crystal  space group  case  experimental value  functional  result
WMoS4  Cmm2  -  -  r2SCAN+rVV10 and r2SCAN  strongest Raman line 422 cm-1; strongest Raman line percent of area 35; strongest Raman line efficiency 1300 ×10⁻⁹ per cm per sr; total Raman efficiency 3700 ×10⁻⁹ per cm per sr; mean electronic permittivity 10.95
Hg3CdTe4  P-43m  -  -  r2SCAN+rVV10  highest mode slope 6.8 cm-1/GPa; highest mode Gruneisen parameter 2.00; least Gruneisen parameter of modes from 50 cm-1 1.5; bulk modulus 43 GPa
Al<sub>3</sub>CrS<sub>6</sub>  R3  -  -  r2SCAN  rms displacement along one axis at 298 K (Al) 0.084 Å; rms displacement along one axis at 298 K (Cr) 0.072 Å; rms displacement along one axis at 298 K (S) 0.077 Å
Ba<sub>2</sub>MnTeO<sub>6</sub>  Fm-3m  -  -  r2SCAN+U and HSE06  strongest infrared line 596 cm-1; strongest infrared line's intensity 2338 km/mol; total infrared intensity 6896 km/mol; highest polar longitudinal frequency 681 cm-1
MnInAlTe4  I-4  -  -  r2SCAN+rVV10 and PBEsol+U  highest polar longitudinal frequency 324 cm-1
Zn<sub>4</sub>SeS<sub>3</sub>  P-43m  holes in the valence band  -  r2SCAN + SOC  highest power factor over relaxation time (with a coefficient of at least 100 microvolt per K, 300 K) 12 ×10¹⁰ W/(m K² s)
Gd3BiO3  C2/m  at 300 K  -  r2SCAN  median free path (heat carriers) 25 nm; median speed (heat carriers) 2.0 km/s; median lifetime (heat carriers) 12 ps
orthorhombic ZnSb  Pbca  -  refractive index 4.3 (single crystal, along c, polarised mid-infrared interference fringes)  r2SCAN  electronic permittivity 21.7; ionic permittivity 5.18; refractive index 4.66; birefringence 0.454; reflectance below the gap 0.418; electronic polarisability 10.2 Å³ per formula unit